Computed values

Ga₃AlPN₂As (Pm) was studied in DFT-HSE06, where its calculated bandgap energy equals 0.61 eV.

Within DFT (LDA), the (100) facet of Ti₂TaW₂Mo₄ (C2/m) (19.1 Å slab) is found to have a calculated bandgap energy of 0.00 eV.

The (11-20) facet of MnRhAs (P6₃mc) (6.0 Å slab) was studied in DFT-HSE06, where its calculated bandgap energy equals 0.00 eV.

Within DFT-HSE06, a (010) surface slab of MgPd₃P (~8 Å thick, indexed on the ordered crystal's axes) is found to have a calculated bandgap energy of 0.00 eV.

ordered Mg₀.₄Cd₀.₆Se₀.₂S₀.₂Te₀.₆ (C222₁) was studied in DFT-HSE06, where its calculated bandgap energy equals 2.03 eV.

Within OFR2, Ga₃Fe₅N (I4mm) is found to have a calculated bandgap energy of 0.00 eV.

The (100) facet of BaIr₂BAs (I4mm) (6.0 Å slab) was studied in DFT-PBEsol, where its calculated bandgap energy equals 0.00 eV.

ZrICl (C2/m) was studied in HSE06+D3, where its calculated bandgap energy equals 1.09 eV.

The (110) surface of Sc4AgZn5 (P4/mmm) (9.3 Å film) was studied in DFT-PBEsol, where its calculated bandgap energy equals 0.00 eV.

Ca₂MnI₆ (P-31m) was studied in DFT-HSE06, where its calculated bandgap energy equals 4.06 eV.

The (001) facet of Nb₃MoRu (Cmcm) (9.0 Å slab) was studied in optPBE-vdW, where its calculated bandgap energy equals 0.00 eV.

The (110) facet of MgSc₃Ir₂ (P4/mmm) (6.6 Å slab) was studied in DFT-r2SCAN, where its calculated bandgap energy equals 0.00 eV.

The (100) facet of Ag₈In (I4/mmm) (17.3 Å slab) was studied in DFT-HSE06, where its calculated bandgap energy equals 0.00 eV.

The (101) surface of RhPdBi4 (P4/mmm) (15.4 Å film) was studied in DFT-HSE06, where its calculated bandgap energy equals 0.00 eV.

Au₂LiPO₄ (I-4) was studied in DFT (LDA), where its calculated bandgap energy equals 0.00 eV.

Within DFT-HSE06, half-Heusler TiCoAs (F-43m) is found to have a calculated bandgap energy of 1.81 eV.

Within DFT-HSE06, the (10-10) surface of Ti3Co2Ga3 (P-62m) (11.4 Å film) is found to have a calculated bandgap energy of 0.00 eV.

MgAuO2 (Cmmm) was studied in MS0, where its calculated bandgap energy equals 0.00 eV.

Mg₂ZnTe₃ (Cc) was studied in DFT-PBEsol, where its calculated bandgap energy equals 1.92 eV.

Within HISS+SOC, a two-dimensional structure of ordered W₀.₅Mo₀.₅SSe (P2/m) (2L) is found to have a calculated bandgap energy of 1.76 eV. As measured, W0.5Mo0.5SSe (alloy, P63/mmc) has an optical gap of 1.74 eV (nanostructure, UV-Vis absorbance).

Within DFT-r2SCAN, a (11-20) film of Ta2Nb2C3 (about 8 Å thick (on the ordered crystal's own axes), with W for the outermost Ta) is found to have a calculated bandgap energy of 0.00 eV.

The (110) surface of Ti2WRu (P4/mmm) (10.9 Å film) was studied in DFT-HSE06, where its calculated bandgap energy equals 0.00 eV.

The (101) surface of Y2Sc4Sn3O2 (I4/mmm) (4.3 Å film) was studied in optB88-vdW, where its calculated bandgap energy equals 0.00 eV.

Within DFT-PBEsol, Ca₃InGa (Cmcm) is found to have a calculated bandgap energy of 0.00 eV.

A (110) film of Ti3RhPt2 (about 8 Å thick ({110} on the underlying tetragonal axes), with Pd for the outermost Pt) was studied in HISS, where its calculated bandgap energy equals 0.00 eV.

Within HISS+SOC, the (110) facet of VMo (Pm-3m) (8.6 Å slab) is found to have a calculated bandgap energy of 0.00 eV.

Within DFT (LDA), a two-dimensional structure of PoSbBr (P3m1) (4L) is found to have a calculated bandgap energy of 0.00 eV.

A (001) surface slab of Pb₂RuBiO₆ (approximately 8 Å thick, indexed in the ordered unit cell, with Sr on the outermost Pb sites) was studied in HISS, where its calculated bandgap energy equals 2.41 eV.

Hf₂SnS₆ (P-31m) was studied in HSE12s, where its calculated bandgap energy equals 1.48 eV.

The (100) facet of ordered Hg₀.₈Zn₀.₂Se₀.₄Te₀.₆ (Imm2) (6.6 Å slab) was studied in DFT-PBEsol, where its calculated bandgap energy equals 0.65 eV.

Within DFT-r2SCAN, Ta₄Cr₃ (P6/mmm) is found to have a calculated bandgap energy of 0.00 eV.

Within mBEEF, the (010) facet of Ga₃NP₂ (Imm2) (21.9 Å slab) is found to have a calculated bandgap energy of 0.75 eV.